Calculated properties

When Ir4SO3Cl4 (P3m1) is calculated with rVV10, the formation energy is -0.38 eV/atom. We ran PET-OMAD-S (machine-learned potential) on LiNaTe (P4/nmm) and found that its shear modulus (Hill average) is 14.52 GPa, its Young's modulus (Hill average) is 36.16 GPa, its elastic constant C11 is 48.36 GPa, its elastic constant C12 is 7.78 GPa, its elastic constant C13 is 15.06 GPa and its elastic constant C33 is 40.49 GPa. When ordered Sc0.5Al0.5N (P4/nmm) is calculated with SOGGA, the lowest optical phonon at the zone centre (negative if imaginary) is 181.4 cm⁻¹. When CoB (P63/mmc) (keeping the PtB lattice) is calculated with LDA, the net magnetic moment is 0.00 μB/atom. When AlCoSi (P21/m) (under 3 GPa) is calculated with MACE-MPA-0 (machine-learned potential), the volume is 13.4 Å³/atom. We ran r²SCAN on Na3MnH6 (R-3) (-3.6% biaxial strain in the (11-20) plane, other dimensions held) and found that its net magnetic moment is 0.20 μB/atom. We ran HSE06 on NbBa2O4 (I4/mmm) and found that its elastic constant C33 is 190.4 GPa, its elastic constant C44 is 39.95 GPa, its Poisson's ratio (Hill average) is 0.301, its longitudinal speed of sound in a polycrystal is 5.276 km/s, its transverse speed of sound in a polycrystal is 2.814 km/s and its elastic Debye temperature is 371.6 K. When Bi2Mg2Ca (P-3m1) ((0001) in-plane biaxial strain of -0.75%) is calculated with PET-OMAD-S (machine-learned potential), the volume is 29.2 Å³/atom. In the lab, unstrained Bi2Mg2Ca (P-3m1) shows a volume of 29.57 Å³/atom (173 K, diffraction).